Simulation summary

[r2SCAN] BaZn4La (F-43m): volume = 22.7 Å^3/atom
[HSE06] Ga4NPAs2 (Pm): volume = 19.0 Å^3/atom
[r2SCAN] LaPt2Cd2 (I4/mmm): volume = 22.0 Å^3/atom
[PET-OMat-S (machine-learned potential)] Ag2HgBr2I2 (P1), +1.5% biaxial strain in the (010) plane: volume = 37.7 Å^3/atom
[LDA] Li2GeSe3 (Imm2): volume = 22.3 Å^3/atom
[PET-OMAD-S (machine-learned potential)] Cd3HgSeTe3 (R3m): volume = 32.8 Å^3/atom
[SevenNet-0 (machine-learned potential)] Ta3Co4Rh (Cmmm): volume = 13.6 Å^3/atom
[r2SCAN] Ba4CuPdO6 (C2/m): volume = 17.2 Å^3/atom
[GFN1-xTB (tight binding)] Al5PAs4 (I-4m2): volume = 21.6 Å^3/atom
[PBEsol] ZrSc7Sb4 (I-42m): volume = 22.4 Å^3/atom
[r2SCAN] W2MoGeC4 (P3m1), -1% biaxial strain in the (11-20) plane: volume = 12.5 Å^3/atom
[r2SCAN] PdTl2Br6 (Fm-3m): volume = 30.4 Å^3/atom
[LDA] GaB2P3 (P3m1), at 16 GPa: volume = 12.4 Å^3/atom
[N12] AlB2-type VB2: volume = 7.7 Å^3/atom [experimental value: volume = 7.93 Å³/atom (295 K, diffraction)]
[PBEsol] LaAg5 (F-43m): volume = 19.7 Å^3/atom
[LDA] In2TeS (R3m): volume = 24.8 Å^3/atom
[r2SCAN] Mg2HfO4 (Imma): volume = 11.7 Å^3/atom
[PBEsol] Ge6SiC (R3m): volume = 19.6 Å^3/atom
[r2SCAN+D3(BJ)] SnPtS4 (P3m1), 1 + 1 superlattice: volume = 21.0 Å^3/atom
[HSEsol] Lu4SnN2S (P-6m2): volume = 17.3 Å^3/atom
[r2SCAN] AgBS2 (I-42d): volume = 16.1 Å^3/atom
[r2SCAN] Si (P43212): volume = 18.4 Å^3/atom [experimental value: Si (Fd-3m): volume = 20.02 Å³/atom (diffraction)]
[r2SCAN] YScTa (I4mm): volume = 24.2 Å^3/atom
[r2SCAN] MgHfAg4 (Cmmm), at 6 GPa: volume = 17.1 Å^3/atom